In experiments on CdS (F-43m), the formation enthalpy is -148 kJ/mol, or -0.765 eV per atom (give or take 0.022, at 298 K, by oxide melt solution calorimetry).
Q: What does revPBE+D3(BJ) give for zinc-blende CdS [F-43m] (remark: doubtful: it includes the strain energy of another functional's geometry)?
A: The formation enthalpy is -0.68 eV atom⁻¹.

Q: What does PET-OMat-S (machine-learned potential) give for In3ScB3 [R3m]?
A: The formation enthalpy is 0.45 eV atom⁻¹.